Computed values

r2SCAN+D4 run on Li4Bi4Cu2S9 (space group R-3m) finished: volume per atom = 20.6 A^3/atom
r2SCAN+U run on SrFe2O4 (strontium iron oxide) (space group Cm, monoclinic) finished: volume per atom = 16.4 A^3/atom; vs experiment: SrFe2O4 (P21/c): volume = 14.32 Å³/atom (diffraction)
r2SCAN+rVV10 run on Li2MoS4 (space group I-42m) finished: volume per atom = 23.8 A^3/atom
r2SCAN+rVV10 run on Cs2YI2Cl4 (space group I4/mmm) finished: volume per atom = 35.9 A^3/atom
r²SCAN run on CaGeIrO6 (space group P312, trigonal) finished: volume per atom = 12.3 A^3/atom
r²SCAN run on Na3WO4Cl (space group P4/nmm, tetragonal) finished: volume per atom = 16.4 A^3/atom; vs experiment: volume = 16.83 Å³/atom (293 K, diffraction)
HSE run on Al(CO3)F (space group P-62c, hexagonal) finished: volume per atom = 12.5 A^3/atom
HSEsol run on RaAl2Se4 (radium aluminum selenide) (space group P2/m, monoclinic) finished: volume per atom = 31.4 A^3/atom
r²SCAN run on Sc4Mn4Si7 (space group I4/mmm) finished: volume per atom = 14.9 A^3/atom
r²SCAN run on Mg2Ta7H11 (magnesium tantalum hydride) (space group Cm, monoclinic) finished: volume per atom = 9.5 A^3/atom
r2SCAN+rVV10 run on Hf2ON2 (space group Pnma, orthorhombic) finished: volume per atom = 10.9 A^3/atom
r²SCAN run on Ir2MnGe (space group Fm-3m) finished: volume per atom = 14.0 A^3/atom